Al2Fe2La2C in C2/m, biaxial ε∥ = -0.8%, (001) plane; DFT-PBEsol; V/N: 17.9 A^3/atom
Al2S3 in R-3; DFT (r2SCAN); V/N: 17.7 A^3/atom
Sb2Te3 in P21/m; HISS; V/N: 35.3 A^3/atom [measured: Sb2Te3 (R-3m): volume 31.24 Å³/atom (diffraction)]
AgNCO in Cmcm, biaxial ε∥ = -0.8%, (010) plane; rVV10; V/N: 15.2 A^3/atom